formula & space group & case & method & remark & result & measured \\
\hline
2H-Ge & - & +1.2% (0001) biaxial strain & WC & - & computed band gap 0.00 eV & - \\
Ti2Rh & I4/mcm & - & optB88-vdW & - & computed band gap 0.00 eV & Ti2Rh (phase not stated): band gap 0 eV (a metal, no gap) \\
ScNbP2 & Pmc21 & - & r²SCAN & - & formation energy -0.97 eV per atom & - \\
CrTaN₂ & R-3m, no. 166 & - & MACE-MPA-0 (machine-learned potential) & - & formation energy -0.69 eV per atom & - \\
In4Ga4Se6TeS & Amm2 & -1% uniaxial strain along [010] & PBE & - & density of states within about 0.4 eV of the Fermi level 0.053 states/eV per atom; energy relative to the unstrained cell 0.273 meV/atom; uniaxial stress, positive in tension -0.304 GPa & - \\
Ga₄TeSeS₂ & - & two-dimensional crystal & PBEsol+D3(BJ) & doubtful & electron affinity 3.98 eV & - \\
TlInS₂-II & R-3m, no. 166 & - & LDA & - & lowest optical phonon at the zone centre (negative if imaginary) 48.87 cm⁻¹ & - \\
WZrSe₄ & - & two-dimensional crystal & PBE & - & density of states within about 0.2 eV of the Fermi level 0.496 states/eV per atom & - \\
Hf₃ZrO₈ & Amm2, no. 38 & [010] axis strained uniaxially by -0.8% & PET-OMAD-S (machine-learned potential) & - & energy relative to the unstrained cell 0.547 meV/atom; uniaxial stress, positive in tension -1.997 GPa & - \\
Fe3Co2Ni & P4/mmm & - & EAM (force field) & - & shear modulus (Hill average) 59.00 GPa; Young's modulus (Hill average) 158.3 GPa; elastic constant C11 191.4 GPa; elastic constant C12 153.5 GPa; elastic constant C13 153.7 GPa; elastic constant C33 191.7 GPa & - \\
TiNb2N3 & Immm & -1% uniaxial strain along [001] & PBE & - & density of states within about 0.2 eV of the Fermi level 0.457 states/eV per atom; energy relative to the unstrained cell 1.126 meV/atom; uniaxial stress, positive in tension -3.307 GPa & - \\
BeGeCTe & I212121 & - & PBEsol & doubtful & density of states within about 0.2 eV of the Fermi level 0.159 states/eV per atom & - \\
double perovskite La₂CoRuO₆ & - & - & PBE+U & - & formation energy -2.68 eV per atom & - \\
demicheleite-(Br) (BiSBr) & Pnma & +2% biaxial strain in the (010) plane & PET-MAD-S 1.6+D3(BJ) (machine-learned potential) & - & volume 28.4 Å³ per atom & unstrained BiSBr (Pnma): volume 26.00 Å³/atom (diffraction) \\
B2 FeSi & - & - & LDA & - & mean Fermi velocity 2.505 10⁵ m/s & - \\
Mo₄S₃Te₅ & Cm, no. 8 & [100] axis strained uniaxially by -0.75% & r2SCAN+rVV10 & - & longest distance from Mo to its first shell of neighbours 2.738 Å; mean transverse strain 0.065 % & - \\